Simulation summary

Cd4SeTe3 (space group #115) | GGA-PBEsol | computed maximum bandgap in the neighbourhood of the Fermi energy: 0.514 eV | computed electronic gap between occupied and empty levels: 0.514 eV
Cd2Zn3Te5 (space group #160), substitutional Se impurity at the Te site (site 4 of 5), substitution level 1/20 | r²SCAN+D4 | computed maximum bandgap in the neighbourhood of the Fermi energy: 1.201 eV | computed electronic gap between occupied and empty levels: 1.201 eV [experiment: Cd0.4Zn0.6Te (alloy, zincblende, F-43m): optical gap = 1.7 eV (film, direct, thermally evaporated, annealed at 400 C in Ar, UV-VIS-NIR spectroscopy)]
roquesite (copper indium sulfide), substitutional Li impurity at the In site, 12.5% Li substitution | r²SCAN | computed maximum bandgap in the neighbourhood of the Fermi energy: 0.664 eV | computed electronic gap between occupied and empty levels: 0.000 eV [experiment: undoped CuInS2 (chalcopyrite, I-42d): band gap = 1.53 eV]
wolframite-type nickel molybdate, substitutional Hf impurity at the Ni site, substitution level 1/4 | HSE (remark: not the ground state; doubtful) | computed maximum bandgap in the neighbourhood of the Fermi energy: 1.674 eV | computed electronic gap between occupied and empty levels: 0.641 eV | total magnetization of the cell: 4 Bohr magnetons | maximum spin magnetic moment on a single atom: 1.700 Bohr magnetons [experiment: undoped NiMoO4 (P2/c): band gap = 1.7 eV (polycrystal, 295 K, optical reflectance edge)]
InGa5PAs5 (space group #6), neutral F in an interstitial position, 24 atoms/cell | HSE | computed maximum bandgap in the neighbourhood of the Fermi energy: 1.262 eV | computed electronic gap between occupied and empty levels: 0.000 eV
SnPt4S10 (space group #12) | HSE06+D3(BJ) | computed maximum bandgap in the neighbourhood of the Fermi energy: 1.621 eV | computed electronic gap between occupied and empty levels: 1.621 eV
Nb3Sb2Te5 (space group I-43m), Ta substituting for Nb, 1 in 12 | CAM-B3LYP (remark: doubtful: the step to a band edge, which was taken from another method's bands, may not hold here) | computed maximum bandgap in the neighbourhood of the Fermi energy: 3.579 eV | computed electronic gap between occupied and empty levels: 3.579 eV
ScInAl2N4 (space group #156), neutral vacancy on the Al sublattice (site 3 of 4), 48 atoms/cell | r²SCAN | computed maximum bandgap in the neighbourhood of the Fermi energy: 0.613 eV | computed electronic gap between occupied and empty levels: 0.016 eV
H4MnPO5F (space group #2), neutral vacancy on the H sublattice (site 3 of 4), 24 atoms/cell | HSE (remark: doubtful) | computed maximum bandgap in the neighbourhood of the Fermi energy: 2.208 eV
In5P3S3 (space group Pm), Se substituting for P (site 2 of 2), 1 in 9 | HSE | computed maximum bandgap in the neighbourhood of the Fermi energy: 1.432 eV | computed electronic gap between occupied and empty levels: 0.000 eV
Cd2Zn2SSe3 (space group #156), substitutional Bi impurity at the Se site (next to 4 Zn), substitution level 1/12 | TASK (remark: doubtful: the moment doesn't fit the electron count, so bands are partly filled on this k-mesh) | computed maximum bandgap in the neighbourhood of the Fermi energy: 1.156 eV | computed electronic gap between occupied and empty levels: 0.000 eV
Pb4Sn4Se3Te5 (space group #8) | HISS | computed maximum bandgap in the neighbourhood of the Fermi energy: 0.706 eV | computed electronic gap between occupied and empty levels: 0.706 eV
ZnGa2SnO6 (space group P-3m1), neutral Sn-on-Zn antisite, 40-atom cell | GGA-PBEsol | computed maximum bandgap in the neighbourhood of the Fermi energy: 0.582 eV | computed electronic gap between occupied and empty levels: 0.000 eV
lutetium tantalate (LuTaO4) (space group #13), substitutional Rh impurity at the Lu site, substitution level 1/4 | HSE | computed maximum bandgap in the neighbourhood of the Fermi energy: 3.593 eV | computed electronic gap between occupied and empty levels: 3.593 eV
monocalcium aluminate (CaAl2O4) (space group #11), substitutional vanadium impurity at the Ca site, substitution level 1/4 | r²SCAN+rVV10 (remark: doubtful) | computed maximum bandgap in the neighbourhood of the Fermi energy: 2.415 eV
Ba2YB2O6Cl (space group #11) | RS-DDH | computed maximum bandgap in the neighbourhood of the Fermi energy: 7.127 eV | computed electronic gap between occupied and empty levels: 7.127 eV
Rb3NaW2O8 (space group #164), substitutional Cl impurity at the O site (2-fold site), substitution level 1/24 | HSE12 | computed maximum bandgap in the neighbourhood of the Fermi energy: 3.165 eV | computed electronic gap between occupied and empty levels: 2.843 eV | total magnetization of the cell: 1 Bohr magnetons
K3B6O10Cl (space group R3m), neutral K vacancy, 60-atom cell | r²SCAN+rVV10 (remark: doubtful: the cell isn't fully relaxed) | computed maximum bandgap in the neighbourhood of the Fermi energy: 6.232 eV | computed electronic gap between occupied and empty levels: 0.000 eV
Fr2KYBr6 (space group #225) | HSE | computed maximum bandgap in the neighbourhood of the Fermi energy: 5.338 eV | computed electronic gap between occupied and empty levels: 5.338 eV
Y2GeCl2 (space group #166), neutral vacancy on the Cl sublattice, 35 atoms/cell | HSE06+D3(BJ) | computed maximum bandgap in the neighbourhood of the Fermi energy: 0.529 eV | computed electronic gap between occupied and empty levels: 0.000 eV
Pb5Se3Te2 (space group #71) | HSE | computed maximum bandgap in the neighbourhood of the Fermi energy: 0.783 eV | computed electronic gap between occupied and empty levels: 0.783 eV
Li2PbGeSe4 (space group #121) | HSE | computed maximum bandgap in the neighbourhood of the Fermi energy: 2.363 eV | computed electronic gap between occupied and empty levels: 2.363 eV
zinc blende gallium nitride (space group #216), substitutional Cr impurity at the Ga site, 6.25% Cr substitution | DD-RSH-CAM (remark: doubtful: the cells may be in different spin or electronic states, so their differences needn't come from the stated change) | computed maximum bandgap in the neighbourhood of the Fermi energy: 1.728 eV | computed electronic gap between occupied and empty levels: 1.728 eV [experiment: undoped GaN (cubic, F-43m): band gap = 3.3 eV]
thortveitite-type Sc2Ge2O7 (space group C2/m), Co substituting for Ge, 1 in 8 | HSE | computed maximum bandgap in the neighbourhood of the Fermi energy: 3.143 eV | computed electronic gap between occupied and empty levels: 3.143 eV | total magnetization of the cell: 5 Bohr magnetons | maximum spin magnetic moment on a single atom: 3.220 Bohr magnetons
In6N2P3As (space group #156) | HSE | computed maximum bandgap in the neighbourhood of the Fermi energy: 0.210 eV | computed electronic gap between occupied and empty levels: 0.210 eV
InAl5P2Sb4 (space group #8), substitutional Ga impurity at the Al site (site 2 of 5), 6.67% Ga substitution | HSE | computed maximum bandgap in the neighbourhood of the Fermi energy: 0.845 eV | computed electronic gap between occupied and empty levels: 0.845 eV
Ca3Lu4O9 (space group #146) | DD-RSH-CAM+SOC | computed maximum bandgap in the neighbourhood of the Fermi energy: 6.917 eV | computed electronic gap between occupied and empty levels: 6.917 eV
wolframite-type ScNbO4 (space group P2/c), Mo substituting for Sc, 1 in 4 | r²SCAN (remark: doubtful) | computed maximum bandgap in the neighbourhood of the Fermi energy: 2.216 eV [experiment: undoped ScNbO4 (monoclinic wolframite-type, P2/c): band gap = 4.8 eV (powder, UV-vis diffuse reflectance)]
zinc indium selenide (ZnIn2Se4) (space group #141), substitutional Ga impurity at the Zn site, substitution level 1/4 | HSE | computed maximum bandgap in the neighbourhood of the Fermi energy: 0.537 eV | computed electronic gap between occupied and empty levels: 0.000 eV [experiment: undoped ZnIn2Se4 (defect chalcopyrite, I-4): band gap = 1.82 eV (298 K)]
Cu2HgBr3I (space group #1), neutral Br antisite on the I site, 35 atoms/cell | HSE12 | computed maximum bandgap in the neighbourhood of the Fermi energy: 2.021 eV | computed electronic gap between occupied and empty levels: 2.021 eV
Si8C7Ge (space group #38), neutral Ge antisite on the Si site (site 1 of 4), 32 atoms/cell | r²SCAN | computed maximum bandgap in the neighbourhood of the Fermi energy: 0.256 eV | computed electronic gap between occupied and empty levels: 0.256 eV
BiTaO4 (space group P-1), Ga substituting for Ta (site 1 of 2), 1 in 4 | GW (G0W0@HSE06) | computed maximum bandgap in the neighbourhood of the Fermi energy: 2.385 eV | computed electronic gap between occupied and empty levels: 1.642 eV [experiment: undoped BiTaO4 (P-1): band gap = 3.06 eV (powder, UV-vis diffuse reflectance)]